First-principles data

r²SCAN gives rhombohedral CsBr [R3m, #160] an average volume per atom of 49 Å³ per atom.
vdW-DF-cx gives beta-Ta₂H [C222, #21] a formation enthalpy of -0.2 eV/atom. In the lab, Ta2H (phase not stated) shows a formation enthalpy of -32.6 kJ/mol (single crystal, 298 K).
GGA-PBEsol gives trigonal Al₂LaSrSi₂ [P3̄m1, #164] a density of states N(E) averaged over approximately E_F ± 0.2 eV of 0.415 states/eV per atom, a G_VRH of 50.24 GPa, a VRH Young's modulus of 120.5 GPa, an elastic stiffness c11 of 161.2 GPa, an elastic stiffness c12 of 50.38 GPa and an elastic stiffness c13 of 33.46 GPa.
rigid-ion Morse (force field) predicts that thortveitite (Sc2Si2O7) [C2/m] (-2.4% biaxial strain in the (001) plane) has an E_strained − E_unstrained of 10.57 meV per atom and a mean in-plane stress σ_∥ (positive = tensile) of -6.262 GPa.
r²SCAN gives tetragonal Fe₂Pb₂OS₂F₂ [I4/mmm, #139] (at 2 GPa) a maximum local spin moment of 3.405 μ_B.
MACE-MPA-0 (machine-learned potential) predicts that cubic AlYLaZn [F4̄3m, #216] (remark: without LO-TO splitting) has a maximum zone-center phonon frequency (no LO-TO splitting) of 197 cm⁻¹.
CHGNet 0.3.0 (machine-learned potential) predicts that CrB-type TaB (+1.5% uniaxial strain along [001]) has an average volume per atom of 11 Å³ per atom. As measured, unstrained TaB (Cmcm) has a volume of 11.21 Å³/atom (diffraction).
MACE-MPA-0+D3(BJ) (machine-learned potential) gives monoclinic PtSeSO₈ [Cm, #8] a G_VRH of 8.16 GPa, a VRH Young's modulus of 20.85 GPa, a maximum phonon frequency at Γ (simulation cell) of 1210 cm⁻¹, a ΔE_mix vs. C2/m PtS₂O₈ and C2/m PtSe₂O₈ of 5.047 meV per atom and a Poisson's ratio (Hill) of 0.277.
r²SCAN gives monoclinic Al₂CaO₄ [P2₁/m, #11] (+2.4% uniaxial strain along [100]) a softest optical mode frequency at q = 0 (negative if unstable) of 146.8 cm⁻¹, a relative permittivity ε_r (electronic contribution, averaged over directions) of 3.097 and a n_avg (long-wavelength limit, mean over directions) of 1.760. Experimentally, unstrained Al2CaO4 (P21/c) has a refractive index of 1.643 (at 589 nm).
AM05 gives Cu2InAlS4 [I-42m] (-4.5% uniaxial strain along [001]) an E_strained − E_unstrained of 6.721 meV per atom and a uniaxial normal stress (compression negative) of -2.312 GPa.
PET-OMat-S (machine-learned potential) predicts that rhombohedral CdMg₃TeS₃ [R3m, #160] (-1% uniaxial strain along [11-20]) has an average volume per atom of 26 Å³ per atom.
GGA-PBEsol gives SrGe2S3 [P-3m1] a directionally averaged hole effective mass (harmonic mean) of 0.254 m_e, a G_VRH of 41.32 GPa, a VRH Young's modulus of 102.2 GPa, an elastic stiffness c11 of 113.3 GPa and an elastic stiffness c12 of 29.31 GPa.